DFT results

Task: estimate the HSE06+D3(BJ) result for W2MoS4Te2 in Cm, monoclinic (+2% uniaxial strain along [010]).
Answer: calculated band gap 1.2 eV

Q: What does HISS give for FePt2Pd in Pmmm, orthorhombic (on the lattice of FePt2Ni)?
A: The calculated band gap is 0.0 eV.

Q: What does MS2 give for Ga2AlP3 in Cm (Cm order with 44% unlike pairs)?
A: The calculated band gap is 1.9 eV.

Task: estimate the evGW0@r²SCAN result for chalcopyrite silver thiogallate.
Answer: calculated band gap 2.4 eV
In the lab, it shows a band gap of 2.73 eV (chalcopyrite, 300 K).

Q: What does HSE06 give for Au2SnSb2 in R-3m, rhombohedral (+3% biaxial strain in the (0001) plane)?
A: The calculated band gap is 0.0 eV.

Q: What does optB88-vdW give for Ta2CoAg in Pmm2, orthorhombic?
A: The calculated band gap is 0.0 eV.

Q: What does HSE06 give for Ag2SnSiTe4 in P1, triclinic (+4.5% uniaxial strain along [010])?
A: The calculated band gap is 0.6 eV.

Task: estimate the PBEsol result for In3PAs2 in Imm2 (+1.6% biaxial strain in the (001) plane).
Answer: calculated band gap 0.0 eV
When unstrained In3PAs2 (alloy, F-43m) is measured, the band gap is 0.7 eV (0 K, transmission edge and photoluminescence).

Task: estimate the HSE06+D3(BJ) result for ScTaS4 in P2/m, monoclinic.
Answer: calculated band gap 0.4 eV

Task: estimate the HSE06 result for La2SiO5 (lanthanum oxyorthosilicate) in C2/c, monoclinic (+3% biaxial strain in the (001) plane).
Answer: calculated band gap 5.5 eV
When La2SiO5 (P21/c) is measured, the optical gap is 4.94 eV (undoped, indirect-allowed Tauc plot, diffuse reflectance).

Task: estimate the r²SCAN+D3(BJ)+SOC result for HfIrIn5 in P4/mmm.
Answer: calculated band gap 0.0 eV

Task: estimate the r2SCAN result for Hf5Bi4 in I4/m, tetragonal (+0.8% biaxial strain in the (001) plane).
Answer: calculated band gap 0.0 eV